Calculated properties

Task: estimate the hybrid DFT (HSE06) result for monoclinic O8 Ti3 Zr1 (Cm).
Answer: calculated smallest direct gap 4.580 eV

Q: What does DFT (LDA) give for trigonal As2 Sn2 Te5 (P-3m1) (P-3m1 order with 14% unlike pairs)?
A: The calculated bandgap energy is 0.00 eV.

Q: What does PET-OMat-S (machine-learned potential) give for tetragonal Au5 Sn1 Zn4 (P4/mmm)?
A: The atomic volume is 17.5 Å³/atom.

Task: estimate the RPA@PBEsol result for FeCo2Ni (I4/mmm) (remark: doubtful: it includes the strain energy of another functional's geometry).
Answer: ΔE_f -0.01 eV/atom

Task: estimate the DFT (r2SCAN) result for MnCo2InN (P4/mmm).
Answer: density of states N(E) averaged over approximately E_F ± 0.2 eV 0.455 states/eV per atom, degree of spin polarisation around E_F -54.30 % and largest atomic spin magnetic moment 3.331 μB

Task: estimate the TASK result for orthorhombic As2 B1 Ga2 P1 (Imm2) (+2% biaxial strain in the (001) plane).
Answer: calculated smallest direct gap 1.154 eV

Task: estimate the MACE-MPA-0 (machine-learned potential) result for hexagonal C1 Co3 Cu1 La1 (P6/mmm).
Answer: G_H 55.49 GPa, Young's modulus E in the Hill approximation 146.9 GPa, elastic stiffness c11 232.7 GPa, elastic stiffness c12 121.9 GPa, elastic stiffness c13 78.25 GPa and elastic stiffness c33 233.9 GPa

Task: estimate the HSE03 result for UPtSn (F-43m).
Answer: atomic volume 24.6 Å³/atom
Measurements on it find a volume of 24.14 Å³/atom (diffraction).

Task: estimate the hybrid DFT (HSE06) result for orthorhombic Ba1 Ca2 Pb1 (Cmcm).
Answer: Θ_D (elastic) 172.8 K

Task: estimate the hybrid DFT (HSE06) result for orthorhombic Al3 As3 In2 Sb2 (Imm2).
Answer: calculated bandgap energy 1.02 eV

Task: estimate the hybrid DFT (HSE06) result for orthorhombic Cu5 Pt1 Ta1 Ti1 (Pmm2) (-1.2% biaxial strain in the (001) plane).
Answer: calculated bandgap energy 0.00 eV

Task: estimate the hybrid DFT (HSE06) result for orthorhombic Co2 Ni3 Pd2 (Imm2) (remark: doubtful: it includes the strain energy of another functional's geometry).
Answer: ΔE_f -0.17 eV/atom